Ti6O11 (C2/m): theory against experiment

Volume. Calculations give 11.53 Å³/atom with DFT-r2SCAN and 12.06 Å³/atom with r2SCAN+U. In the lab it is 11.48 Å³/atom (diffraction).